Computed values

Compound  Symmetry  measured  Functional  Remark  Result
Pb4B5P5O24  R3  -  r2SCAN, of the electrons alone, at long wavelengths  -  refractive index 1.760; birefringence 0.001
orthorhombic RbGeSiH  Pmn2<sub>1</sub>  -  r2SCAN with independent particles and r2SCAN's gap, where absorption reaches 1 per μm  by direct transitions alone, 0.57 eV above the indirect gap  photon energy at which absorption reaches 1 per μm 1.88 eV
beta-BaCu<sub>4</sub>S<sub>3</sub>  -  volume 18.24 Å³/atom (diffraction)  a learned potential, at 300 K with vibrations, on a structure that the potential relaxed and DFT didn't  -  volume at 300 K with vibrations by a learned potential 18.16 Å³ per atom
trigonal Zr<sub>2</sub>CH<sub>2</sub>  P-3m1  -  r2SCAN+rVV10, for the best-conducting or the mean polarisation  -  energy of the lowest plasmon for the best-conducting or the mean polarisation 19.69 eV
cubic Cs<sub>2</sub>SnI<sub>6</sub> (cesium tin(IV) iodide)  Fm-3m  -  r2SCAN+rVV10  -  hole mass in the heaviest direction 1.16 mₑ; holes' distance to the next band at their edge 0.00 eV; electrons' least distance to the next band, among the states near their edge 4.03 eV; holes' least distance to the next band, among the states near their edge 0.00 eV; greatest mass of either carrier in any direction 1.16 mₑ
trigonal BiInTeSe<sub>2</sub>  P3m1  -  HSE06+D3  -  net magnetic moment 0.00 μB per atom
orthorhombic KAc<sub>5</sub>Te<sub>6</sub>S<sub>6</sub>  Pmm2  -  r2SCAN+rVV10  -  formation energy -1.84 eV per atom
rhombohedral P<sub>3</sub>NSe<sub>3</sub>  R3  -  r2SCAN+rVV10  -  change of the mean refractive index with pressure 119.43 10⁻³ per GPa; largest stress-optic coefficient 47.67 per TPa; largest acousto-optic figure of merit for longitudinal sound 507.8 10⁻¹⁵ s³/kg; largest Brillouin figure n⁷p²/ρv 9528.1 10⁻⁹ m² s/kg
RhTeCl  Pmmn  -  r2SCAN+rVV10  -  formation energy -0.65 eV per atom
rhombohedral AgCN (silver cyanide)  R3m  -  DFT-HSE06  -  calculated band gap 4.40 eV
monoclinic Cd<sub>2</sub>P<sub>3</sub>I  C2/c  -  r2SCAN+rVV10  -  formation energy -0.33 eV per atom
Li2AlO2F  P-3m1  -  DFT-HSE06  -  calculated least direct gap 8.68 eV
orthorhombic Hg<sub>2</sub>Ta<sub>3</sub>S<sub>6</sub>  Amm2  -  r2SCAN+rVV10  -  calculated band gap 0.00 eV
orthorhombic Cs<sub>2</sub>As<sub>2</sub>N  Fmmm  -  DFT-PBE  -  formation energy -0.15 eV per atom
rhombohedral Sc<sub>2</sub>Nb<sub>2</sub>C<sub>3</sub>  R-3m  -  r2SCAN+rVV10  -  highest plasma frequency of any direction 3.83 eV; difference between the highest and the lowest plasma frequency 1.64 eV
orthorhombic HgCdPI  Pna2<sub>1</sub>  -  the learned potential PET-MAD, at its own relaxed structure and not DFT's  -  volume in a learned potential, at its own relaxed structure 34.93 Å³ per atom; formation energy in a learned potential, at its own relaxed structures -0.332 eV per atom; energy above rivals in a learned potential, at its own relaxed structures 15 meV per atom
hexagonal V<sub>7</sub>CrB<sub>8</sub>P<sub>4</sub>  P-6m2  -  r2SCAN+rVV10  -  volume 9.7 Å³ per atom
monoclinic Cs<sub>6</sub>S<sub>3</sub>Br<sub>7</sub>  P2  -  DFT-HSE06  -  calculated least direct gap 3.20 eV
orthorhombic TiSnO<sub>4</sub>  Cmm2  -  DFT-r2SCAN  -  net magnetic moment 0.00 μB per atom
hexagonal lithium cadmium borate  -  -  G0W0@r2SCAN  -  least direct gap by G0W0 from r2SCAN 5.11 eV; excess of the least direct gap over the band gap by G0W0 from r2SCAN 0.36 eV
tetragonal EuZnCl<sub>4</sub>  I4<sub>1</sub>/a  -  r2SCAN+rVV10  -  formation energy -2.14 eV per atom
hexagonal ThGaGe  P-6m2  -  DFT-PBEsol  -  net magnetic moment 0.00 μB per atom
hexagonal SrPtP  P6<sub>3</sub>/mmc  -  r2SCAN+rVV10  -  volume 21.7 Å³ per atom
Y5Ac4Rh3Au3  R3  -  DFT-r2SCAN  -  net magnetic moment 0.00 μB per atom